Calculated properties

| Crystal | Symmetry | expt. | Theory | Volume at 300 K with vibrations by r2SCAN [Å³ per atom] |
|---|---|---|---|---|
| zincochromite (ZnCr$_2$O$_4$) | - | volume 10.32 Å³/atom (298 K, diffraction) | r2SCAN, at 300 K with vibrations | 10.36 |
| CaYZn10 | Pmmm | - | r2SCAN, at 300 K with vibrations | 17.08 |
| Cu$_2$NiSnO$_4$ | P2/m | - | r2SCAN, at 300 K with vibrations | 12.22 |
| Lu$_2$Sn$_2$O$_7$ | Fd$\bar{3}$m | - | r2SCAN, at 300 K with vibrations | 12.57 |
| MgZn$_3$Se$_4$ | I$\bar{4}$2m | - | r2SCAN, at 300 K with vibrations | 23.79 |
| Cu$_3$AsSe$_3$S | Cm | - | r2SCAN, at 300 K with vibrations | 20.80 |
| Li4ZrO4 | Cmcm | - | r2SCAN, at 300 K with vibrations | 10.84 |
| Ga2GeS | I-42d | - | r2SCAN, at 300 K with vibrations | 22.29 |
| CdGa$_4$As$_4$S | R3m | - | r2SCAN, at 300 K with vibrations | 23.37 |
| CuAlTe$_2$ | I$\bar{4}$2d | - | r2SCAN, at 300 K with vibrations | 27.68 |
| Li$_2$MgSi | P$\bar{4}$3m | - | r2SCAN, at 300 K with vibrations | 16.46 |
| Zr$_6$GaC$_4$ | Cmcm | - | r2SCAN, at 300 K with vibrations | 15.36 |
| Pr$_4$CoNi | Pmc2$_1$ | - | r2SCAN, at 300 K with vibrations | 26.63 |
| SrZn$_2$O$_3$ | Immm | - | r2SCAN, at 300 K with vibrations | 12.50 |
| VSe | P6$_3$/mmc | volume 16.59 Å³/atom (diffraction) | r2SCAN, at 300 K with vibrations | 18.63 |
| Cr$_4$SiSe$_8$ | F$\bar{4}$3m | - | r2SCAN, at 300 K with vibrations | 21.96 |